LDA run on CsBeF3 [P212121] (remark: doubtful: it includes the strain energy of another functional's geometry) finished: heat of formation = -3.31 eV atom⁻¹
PBEsol run on trigonal BiB2O4F [P32] finished: heat of formation = -2.29 eV atom⁻¹
LDA run on orthorhombic W2VSnS8 [Imm2] (remark: doubtful: it includes the strain energy of another functional's geometry) finished: heat of formation = -0.71 eV atom⁻¹
PET-OMAD-S (machine-learned potential) run on triclinic Hf2NbWC3 [P-1] finished: heat of formation = -0.72 eV atom⁻¹
PET-OMat-S (machine-learned potential) run on monoclinic LaZnAl [C2/m] finished: heat of formation = -0.45 eV atom⁻¹
r2SCAN run on trigonal Pb5Ge3O11 [P3] finished: heat of formation = -1.57 eV atom⁻¹
r2SCAN run on orthorhombic TiPt5Au3 [Imm2] finished: heat of formation = -0.34 eV atom⁻¹
LDA run on rhombohedral Ni3S2 [R32] (remark: doubtful: it includes the strain energy of another functional's geometry) finished: heat of formation = -0.54 eV atom⁻¹ [observed: formation enthalpy -216 kJ/mol, or -0.448 eV per atom (give or take 0.017, at 298 K, by oxide-melt solution calorimetry)]
vdW-DF3-opt2 run on tetragonal ordered Hf0.25Zr0.75IrSb [P-42m] finished: heat of formation = -0.64 eV atom⁻¹
GAM run on rhombohedral FeNi6 [R-3] (remark: doubtful: it includes the strain energy of another functional's geometry) finished: heat of formation = -0.04 eV atom⁻¹
LDA run on Mo3SnS7Te [P3m1] (remark: doubtful: it includes the strain energy of another functional's geometry) finished: heat of formation = -0.68 eV atom⁻¹
PBEsol run on RhNiCuZn [F-43m] finished: heat of formation = -0.09 eV atom⁻¹
HSE06 run on La18Ir3Co2Ni [P-1] (remark: doubtful: it includes the strain energy of another functional's geometry) finished: heat of formation = -0.23 eV atom⁻¹
HSE06 run on orthorhombic ordered Sr0.375Ca0.625 [Cmmm] finished: heat of formation = 0.01 eV atom⁻¹
LDA run on SrCa2Ir [Cmcm] finished: heat of formation = -0.28 eV atom⁻¹
PET-OMat-S+D3(BJ) (machine-learned potential) run on CdZn3Se2Te2 [Amm2] finished: heat of formation = -0.47 eV atom⁻¹
PBEsol run on hexagonal Zr3Ti3GaBiSb [P-6] finished: heat of formation = -0.58 eV atom⁻¹
r2SCAN run on monoclinic Ag5SnSe6 [C2/m] finished: heat of formation = -0.18 eV atom⁻¹
HSE06 run on hexagonal YScIr [P-62m] (remark: doubtful: it includes the strain energy of another functional's geometry) finished: heat of formation = -0.85 eV atom⁻¹
vdW-DF-C09 run on rhombohedral AlB6N4P3 [R3m] (remark: doubtful: it includes the strain energy of another functional's geometry) finished: heat of formation = -0.68 eV atom⁻¹
HSE06 run on monoclinic La3NTe3 [C2/m] finished: heat of formation = -1.83 eV atom⁻¹
SG4 run on Mo4TeS7 [R3m] (remark: doubtful: it includes the strain energy of another functional's geometry) finished: heat of formation = -0.85 eV atom⁻¹
r2SCAN+SOC run on LaRh2P2 [I4/mmm] (remark: doubtful: it includes the strain energy of another functional's geometry) finished: heat of formation = -1.23 eV atom⁻¹
r2SCAN run on CsK2Au2 [Cmc21] finished: heat of formation = -0.27 eV atom⁻¹